| formula | space group | system | experiment | theory | result |
|---|---|---|---|---|---|
| ZnGeN2 | R-3m | +2.4% biaxial strain in the (0001) plane | unstrained ZnGeN2 (Pna21): volume = 11.40 Å³/atom (diffraction) | RPBE | cell volume per atom 11 Å^3/atom |
| wurtzite aluminum nitride | P6_3mc | +1.2% [1-100] uniaxial strain | unstrained AlN (P63mc): volume = 10.43 Å³/atom (diffraction) | DFT-PBE | cell volume per atom 11 Å^3/atom |
| LaScO3 | P-6m2 | - | LaScO3 (Pnma): volume = 13.31 Å³/atom (diffraction) | DFT (LDA) | cell volume per atom 18 Å^3/atom |
| AlBPSb | P3m1 | pressurized to 3 GPa | - | DFT-r2SCAN | electron band mass 0.27 m_0 |
| CsCl-type ScAg | - | +3% [001] uniaxial strain | - | DFT-PBEsol | density of states N(E) averaged over approximately E_F ± 0.2 eV 0.849 states/eV per atom; mean magnitude of the group velocity on the Fermi surface 4.368 10⁵ m/s; direction-averaged Drude plasma frequency 5.052 eV; basal-plane Drude plasma energy ħω_p 4.991 eV; intraband plasma energy for polarisation parallel to the c axis 5.172 eV; mean ρ_0 × λ over crystal directions 9.951 10⁻¹⁶ Ω m² |
| BaHgO2 | R-3m | -1.5% (0001) biaxial strain | unstrained BaHgO2 (P6322): volume = 20.59 Å³/atom (diffraction) | DFT-PBEsol | cell volume per atom 23 Å^3/atom |
| hexagonal diamond silicon | - | +0.5% [11-20] uniaxial strain | unstrained Si (Fd-3m): volume = 20.02 Å³/atom (298 K, diffraction) | MS2 | cell volume per atom 20 Å^3/atom |
| copper (Cu) | Fm-3m | - | plasma energy = 8.4 eV (300 K, infrared Drude fit) | DFT-r2SCAN | density of states N(E) averaged over approximately E_F ± 0.2 eV 0.285 states/eV per atom; mean magnitude of the group velocity on the Fermi surface 11.41 10⁵ m/s; direction-averaged Drude plasma frequency 9.276 eV; mean ρ_0 × λ over crystal directions 6.561 10⁻¹⁶ Ω m² |
| chalcopyrite cadmium tin arsenide | I-42d | - | Young's modulus = 75.3 GPa | PET-OMAD-S (machine-learned potential) | VRH shear modulus G 24.58 GPa; aggregate Young's modulus Y (VRH) 64.01 GPa; elastic stiffness constant C11 75.81 GPa; elastic stiffness constant C12 43.71 GPa; elastic stiffness constant C13 43.31 GPa; elastic stiffness constant C33 73.41 GPa |
| Ti3CdC | Pm-3m | - | - | DFT-PBEsol | direction-averaged Drude plasma frequency 3.245 eV; mean ρ_0 × λ over crystal directions 14.08 10⁻¹⁶ Ω m²; VRH Poisson's ratio 0.220; polycrystalline P-wave velocity 7.090 km/s; transverse acoustic velocity v_T in polycrystalline form 4.248 km/s; Debye temperature (elastic) 571.1 K |
| fcc iridium | - | pressurized to 7.5 GPa | Ir (Fm-3m) at ambient pressure: volume = 14.15 Å³/atom (diffraction) | MEAM (force field) | cell volume per atom 14 Å^3/atom |
| InAlN2 | R3m | - | - | PET-OMAD-S+D3(BJ) (machine-learned potential) | cell volume per atom 13 Å^3/atom |